First-principles data

PBE+D3(BJ) predicts that BGaP2 (P3m1, No. 156) has a hole mass (harmonic mean over directions) of 0.320 m_e.

rVV10 predicts that a sheet of ordered Mg0.5Cd0.5I2 (C2/m, No. 12) (4 monolayers) has an ionization energy of 6.3 eV.

MEAM (force field) predicts that face-centered cubic Ti (110) (film thickness 5.7 Å) has a surface energy of 2.3 J/m2. When Ti (phase not stated) is measured, the mean surface energy is 1.7 J/m² (high temperature, printed temperature unit doubtful).

DFT (PBEsol) gives Sn2SiGe3N8 (Pm) a bulk modulus of 122 GPa.

r2SCAN+rVV10 gives Nb substituting for Al in Heusler TiAlRu2 (Fm-3m) (12.5% Nb) (remark: doubtful) a density of states within about 0.4 eV of the Fermi level of 0.563 states/eV per atom.

r2SCAN+rVV10 predicts that rock-salt HRb (remark: doubtful: it includes the strain energy of another functional's geometry) has a formation energy of -0.3 eV/atom. When it is measured, the formation enthalpy is -52.3 kJ/mol, or -0.271 eV/atom (powder, tabulated standard enthalpy of formation).

GFN1-xTB (tight binding) predicts that C3Si (P-4m2, No. 115) (remark: doubtful: the cell and its end members may not have kept one structure) has an energy of mixing from Si and C in the Fd-3m structure of 585.2 meV/atom.

DFT (PBEsol) predicts that the (110) surface of TiMoN (Imma) (7.4 Å film) has a surface energy of 2.9 J/m2.